First-principles data

AlGa$_{3}$CO$_{4}$ [Cc, No. 9] / r2SCAN / volume 13.3 Å³/atom
HgIn$_{4}$Bi$_{4}$Se [R3m, No. 160] / r2SCAN / volume 36.9 Å³/atom
LiGeNO [Pmmn, No. 59] / MACE-MPA-0+D3(BJ) (machine-learned potential) / volume 8.9 Å³/atom
TaNb$_{2}$ [Fd$\bar{3}$m, No. 227] / r2SCAN-L / volume 18.6 Å³/atom
SnSi$_{2}$Ge$_{3}$ [P3m1, No. 156], -1.5% biaxial strain in the (0001) plane / r2SCAN / volume 23.2 Å³/atom
Sr$_{2}$ScPO$_{6}$ [Fm$\bar{3}$m, No. 225] / PBEsol / volume 11.0 Å³/atom
ScRh2NiB [P4/mmm], -3% biaxial strain in the (110) plane / HSE06 / volume 12.4 Å³/atom
AlPd$_{3}$ [R$\bar{3}$m, No. 166] / r2SCAN / volume 14.5 Å³/atom
RhIn2 [P4/mmm] / r2SCAN+rVV10 / volume 20.9 Å³/atom
CsK4F5 [C2/m] / r2SCAN / volume 20.4 Å³/atom
ordered Sn$_{0.2}$Ge$_{0.8}$S$_{0.4}$Se$_{0.6}$ [R3m, No. 160] / PBEsol / volume 21.7 Å³/atom
NiB [Pnma, No. 62] / r2SCAN / volume 7.9 Å³/atom [observed: NiB (Cmcm): volume = 8.02 Å³/atom (diffraction)]
Rh2Sn3Pb [Fmm2], at 12 GPa / r2SCAN-L / volume 18.9 Å³/atom
PdGaSn [F$\bar{4}$3m, No. 216] / AM05 / volume 19.7 Å³/atom
LiInC [F$\bar{4}$3m, No. 216] / r2SCAN / volume 12.9 Å³/atom
NiAu$_{7}$ [Fm$\bar{3}$m, No. 225] / r2SCAN / volume 16.7 Å³/atom